DFT results

C15 ZrMn₂ by DFT-PBEsol -> formation energy from the elements -0.24 eV per atom [experiment: ZrMn2 (P63/mmc): formation enthalpy = -66.6 kJ/mol (high-temperature drop calorimetry)]
Cr2 K1 O6 Y1 (P6̄m2) by DFT-PBE -> ρ 4.621 g/cm3, ⟨dNN⟩ 2.061 Å, cell parameter a 5.364 Å, c lattice constant 4.730 Å, ⟨d⟩ from the Cr site to its 6 NNs 1.907 Å
tetragonal perovskite barium titanium oxide, +3% biaxial strain in the (110) plane by DFT-PBE (remark: without LO-TO splitting) -> highest phonon wavenumber at q = 0 (without LO–TO splitting) 616 1/cm [experiment: unstrained BaTiO3 (P4mm): highest zone-centre phonon = 515 cm⁻¹ (single crystal, Raman)]
sodium antimony hexafluoride (Fm3̄m), -0.8% uniaxial strain along [110] by DFT-PBEsol -> energy difference ΔE with respect to the unstrained lattice 0.058 meV per atom, uniaxial stress (tension positive) -0.109 GPa
Ni2InSb (Immm), at 8 GPa by DFT-PBE -> cell parameter a 4.437 Å, unit cell dimension b 4.437 Å, c lattice constant 6.275 Å, ρ 9.517 g/cm3, ⟨dNN⟩ 2.717 Å, shortest Ni nearest-neighbour distance 2.717 Å
ZrRh (Pm-3m) by DFT-PBE -> atomic volume 17.9 Å³/atom [experiment: volume = 17.89 Å³/atom (diffraction)]
Ta3Fe2NiC (Fd-3m) by DFT-PBE -> formation energy from the elements -0.31 eV per atom
CoAg (P-6m2), -3.6% uniaxial strain along [1-100], other dimensions held by WC -> net magnetization 0.85 μB per atom